{"formula": "ordered Na0.5Li0.5WO2", "sg": "C2/m", "xc": "DFT-PBEsol", "remark": "doubtful", "density of states within about 0.2 eV of the Fermi level [states/eV per atom]": 0.112}
{"formula": "zinc(II) selenide (ZnSe)", "expt.": "static permittivity = 9.1 (cubic, 300 K)", "xc": "DFT-PBEsol", "remark": "doubtful", "static permittivity": 10.3}
{"formula": "WSnO5", "sg": "I4mm", "case": "P = 20 GPa", "xc": "vdW-DF-cx", "volume [Å³ per atom]": 13.5}
{"formula": "AlNi2As", "sg": "Pmc21", "case": "(100) in-plane biaxial strain of +2%", "xc": "PW91", "density of states within about 0.2 eV of the Fermi level [states/eV per atom]": 0.406, "energy relative to the unstrained cell [meV/atom]": 4.507, "mean in-plane stress, positive in tension [GPa]": 2.627}
{"formula": "cubic strontium fluoride", "case": "+1% equibiaxial strain in (110), other strain components zero", "expt.": "unstrained SrF2 (fluorite, Fm-3m): electronic permittivity = 2.08", "xc": "DFT-PBEsol", "lowest optical phonon at the zone centre (negative if imaginary) [cm⁻¹]": 197.7, "mean electronic relative permittivity": 2.272}
{"formula": "NiCu2F5", "sg": "C2/c", "xc": "DFT (r2SCAN)", "largest spin moment on one atom [μB]": 1.750}
{"formula": "HgV2P4O14", "sg": "P-1", "xc": "DFT-PBE", "net moment [μB per atom]": 0.11}
{"formula": "CaCu2Si2", "sg": "I4/mmm", "case": "at 4 GPa", "expt.": "CaCu2Si2 (I4/mmm) at ambient pressure: a = 4.04, c = 10 Å (diffraction)", "xc": "DFT (LDA)", "lattice constant a [Å]": 3.923, "lattice constant c [Å]": 9.638, "density [g/cm³]": 5.002, "mean distance to the nearest neighbour [Å]": 2.459, "shortest distance from Ca to its first shell of neighbours [Å]": 3.006, "longest distance from Ca to its first shell of neighbours [Å]": 3.107}
{"formula": "AlFeNP", "sg": "P3m1", "case": "lattice fixed to that of FeAlNAs", "xc": "DFT-PBE", "density of states within about 0.2 eV of the Fermi level [states/eV per atom]": 0.742, "mean Fermi velocity [10⁵ m/s]": 2.636, "spin polarisation near the Fermi level [%]": -39.38, "largest spin moment on one atom [μB]": 3.365}
{"formula": "Bi2Mg2Ca", "sg": "P-3m1", "case": "(0001) in-plane biaxial strain of +1%", "xc": "PBE+D3(BJ)", "mean electron mass [electron masses]": 0.04}
{"formula": "ordered Ga0.5Al0.5N", "sg": "P3m1", "case": "(10-10) in-plane biaxial strain of +0.5%", "xc": "DFT (LDA)", "energy relative to the unstrained cell [meV/atom]": 0.699, "mean in-plane stress, positive in tension [GPa]": 2.061}
{"formula": "AlBN2", "sg": "P3m1", "case": "(0001) in-plane biaxial strain of -2%", "xc": "GW (G0W0@PBE)", "theoretical smallest direct gap [eV]": 6.207}
{"formula": "zinc tin nitride (ZnSnN2)", "sg": "R3m", "xc": "PBE+D3", "energy of formation [eV per atom]": 0.08}
{"formula": "ordered Ta0.5Nb0.5Ni3", "sg": "Pmm2", "case": "(100) in-plane biaxial strain of -0.75%", "xc": "SevenNet-l3i5 (machine-learned potential)", "volume [Å³ per atom]": 12.3}
{"formula": "fcc tin", "expt.": "Sn (I41/amd): shear modulus = 19 GPa (single crystal), Young's modulus = 45 GPa (293 K); Sn (tetragonal, I41/amd): Poisson's ratio = 0.33 (298 K)", "xc": "MACE-MPA-0 (machine-learned potential)", "shear modulus (Hill average) [GPa]": 7.49, "Young's modulus (Hill average) [GPa]": 21.42, "elastic constant C11 [GPa]": 53.73, "elastic constant C12 [GPa]": 49.22, "elastic constant C44 [GPa]": 15.75, "Poisson's ratio (Hill average)": 0.430}
{"formula": "WIn6O12", "sg": "R-3", "expt.": "a = 9.472, c = 8.939 Å (diffraction)", "xc": "DFT-PBEsol", "lattice constant a [Å]": 9.512, "lattice constant c [Å]": 8.940, "density [g/cm³]": 7.572, "mean distance to the nearest neighbour [Å]": 2.021, "shortest distance from W to its first shell of neighbours [Å]": 1.929, "longest distance from W to its first shell of neighbours [Å]": 1.929}
{"formula": "Ni6Pt3Fe2Mn", "sg": "Pmm2", "xc": "DFT-PBEsol", "volume [Å³ per atom]": 12.0}
{"formula": "hematite (iron sesquioxide)", "case": "+4.5% equibiaxial strain in (0001), other strain components zero", "xc": "DFT-PBE", "energy relative to the unstrained cell [meV/atom]": 43.87, "mean in-plane stress, positive in tension [GPa]": 14.39}
{"formula": "AlYIn2N4", "sg": "P3m1", "case": "(0001) in-plane biaxial strain of +1.5%", "xc": "HSE06@PBE", "theoretical band gap [eV]": 1.56}
{"formula": "CaAg2H2Cl2", "sg": "P4/mmm", "xc": "DFT (LDA)", "theoretical band gap [eV]": 0.00}
{"formula": "ordered Hf0.5Ti0.5O2", "sg": "P4/mmm", "expt.": "Hf0.5Ti0.5O2 (orthorhombic, Pbcn): optical gap = 3.42 eV (film, as deposited, indirect allowed transition, XPS Hf:Ti 0.48:0.52, optical absorption)", "xc": "DFT-PBE", "theoretical band gap [eV]": 1.43}
{"formula": "Ga6P5As", "sg": "P-4m2", "xc": "DFT-PBEsol", "remark": "doubtful", "mean electron mass [electron masses]": 0.37}
{"formula": "SnMgO2", "sg": "P21/m", "case": "+3.6% shear, axes [001] and [010]", "xc": "r2SCAN+D3(BJ)", "theoretical smallest direct gap [eV]": 2.591}
{"formula": "Ga3As2Bi", "sg": "I-4m2", "case": "on the lattice of Ga3As2Sb", "xc": "PET-OMAD-S+D3(BJ) (machine-learned potential)", "shear modulus (Hill average) [GPa]": 27.29, "Young's modulus (Hill average) [GPa]": 72.43, "elastic constant C11 [GPa]": 109.9, "elastic constant C12 [GPa]": 39.30, "elastic constant C13 [GPa]": 59.39, "elastic constant C33 [GPa]": 92.02}